DFT results

GaAl6P2As5 in Imm2, S_As center (site 4 of 5), substituted fraction x = 1/10 by GGA-PBEsol → calculated largest energy gap near the Fermi level 0.987 eV, calculated E_gap (HOMO-LUMO) 0.000 eV
Fr2MoOCl5 in I4mm by HSE06+SOC → calculated largest energy gap near the Fermi level 2.709 eV, calculated E_gap (HOMO-LUMO) 2.709 eV, maximum spin magnetic moment on a single atom 0.903 Bohr magnetons, maximum on-site orbital magnetic moment (absolute value) 0.043 Bohr magnetons
Cd5Hg2S6Se in Imm2, S_Hg^× center (next to 4 S), 28-atom simulation cell by GGA-PBEsol (remark: doubtful: the cell, or its vacuum, may be too small for this result) → calculated largest energy gap near the Fermi level 0.808 eV, calculated E_gap (HOMO-LUMO) 0.808 eV
ordered inverse spinel Zn2TiO4, Ga_Ti center, substituted fraction x = 1/4 by GGA-PBEsol → calculated largest energy gap near the Fermi level 2.324 eV, calculated E_gap (HOMO-LUMO) 0.000 eV [experiment: undoped Zn2TiO4 (cubic inverse spinel, Fd-3m): optical gap = 3.56 eV (direct Tauc plot, phase assigned within multiphase powder, diffuse reflectance Tauc plot)]
zircon-type LuVO4 in I41/amd, In substituting for Lu, 1 in 6 by DD-r2SCANH → calculated largest energy gap near the Fermi level 5.487 eV, calculated E_gap (HOMO-LUMO) 5.487 eV [experiment: undoped LuVO4 (I41/amd): band gap = 3.79 eV (normal-incidence reflectance maximum)]
AgH3NBr in P21/m, Hg_Ag center, substituted fraction x = 1/8 by DFT-LDA → calculated largest energy gap near the Fermi level 1.175 eV, calculated E_gap (HOMO-LUMO) 0.000 eV
Mg3Cd3Zn2O8 in Amm2, Zn_Mg^× center (site 3 of 3), 32-atom simulation cell by HSE → calculated largest energy gap near the Fermi level 1.887 eV, calculated E_gap (HOMO-LUMO) 1.887 eV
WMo3Se2Te6 in Cm, neutral W-on-Mo antisite (site 2 of 3), 24-atom cell by rVV10 → calculated largest energy gap near the Fermi level 0.572 eV, calculated E_gap (HOMO-LUMO) 0.572 eV
Cd2HgZnSe4 in Amm2 by HSE → calculated largest energy gap near the Fermi level 1.061 eV, calculated E_gap (HOMO-LUMO) 1.061 eV
MgZnSeTe in R3m, Sb_Se center, substituted fraction x = 1/7 by sX-LDA → calculated largest energy gap near the Fermi level 1.409 eV, calculated E_gap (HOMO-LUMO) 0.527 eV, total spin magnetic moment of the cell 1 Bohr magnetons, maximum spin magnetic moment on a single atom 0.447 Bohr magnetons
Cd2Zn3S2Se3 in Imm2 by GGA-PBEsol → calculated largest energy gap near the Fermi level 0.919 eV, calculated E_gap (HOMO-LUMO) 0.919 eV
Mg2CuInSe4 in Cm, V_Se^× center (next to 1 In and 3 Mg), 32-atom simulation cell by HSEsol (remark: doubtful) → calculated largest energy gap near the Fermi level 0.806 eV
BeSnPAs in I212121, Bi_Sn center, substituted fraction x = 1/10 by HISS (remark: doubtful) → calculated largest energy gap near the Fermi level 0.563 eV
SrGd2O4 in Fd-3m, Pb_Sr center, substituted fraction x = 1/4 by HSE → calculated largest energy gap near the Fermi level 4.026 eV, calculated E_gap (HOMO-LUMO) 4.026 eV, total spin magnetic moment of the cell 56 Bohr magnetons, maximum spin magnetic moment on a single atom 6.841 Bohr magnetons
CaMgSc4O8 in R3m, Ba_Ca center, substituted fraction x = 1/4 by HSE → calculated largest energy gap near the Fermi level 5.207 eV, calculated E_gap (HOMO-LUMO) 5.207 eV
CaMg2N2 in P-3m1, Ge_N center, substituted fraction x = 1/18 by HSE → calculated largest energy gap near the Fermi level 1.579 eV, calculated E_gap (HOMO-LUMO) 0.000 eV, total spin magnetic moment of the cell 1 Bohr magnetons, maximum spin magnetic moment on a single atom 0.292 Bohr magnetons [experiment: undoped CaMg2N2 (trigonal P-3m1): band gap = 3.2 eV (powder, 300 K, diffuse reflectance)]
K2NaInBr4 in P2/m, O_i^× center, 32-atom simulation cell by PBE0-1/3 → calculated largest energy gap near the Fermi level 4.198 eV, calculated E_gap (HOMO-LUMO) 4.198 eV
ZrTeS4, Br_S center (next to 2 Te and 1 Zr) in a sheet, substituted fraction x = 1/48 by HSE12s (remark: doubtful: the cells may differ in a second way, such as a distortion that only some of them made, so their differences needn't come from the stated change) → calculated largest energy gap near the Fermi level 1.611 eV
Ba2UMnO6 in Fm-3m, W_U center, substituted fraction x = 1/4 by SOGGA (remark: doubtful) → calculated largest energy gap near the Fermi level 0.322 eV
Sb4S3SeTe2 in R3m by PBEsol+D3(BJ) → calculated largest energy gap near the Fermi level 0.215 eV, calculated E_gap (HOMO-LUMO) 0.215 eV
Ba2LaNbO6 in C2/m by r²SCAN → calculated largest energy gap near the Fermi level 3.600 eV, calculated E_gap (HOMO-LUMO) 3.600 eV
MgZn2Te3 in Cmc21, Zn_Mg^× center, 24-atom simulation cell by DD-r2SCANH → calculated largest energy gap near the Fermi level 2.531 eV, calculated E_gap (HOMO-LUMO) 2.531 eV
Fe2P2O7 in P21/c, neutral O vacancy (site 1 of 4), 44-atom cell by r²SCAN → calculated largest energy gap near the Fermi level 1.163 eV, calculated E_gap (HOMO-LUMO) 0.933 eV
ferroelectric LiNbO3 in R3c, Cu_Li center, 12.5% Cu doping by evGW0@PBEsol → calculated largest energy gap near the Fermi level 3.582 eV, calculated E_gap (HOMO-LUMO) 3.582 eV [experiment: undoped LiNbO3 (ferroelectric, R3c): optical gap = 3.78 eV (direct, optical absorption)]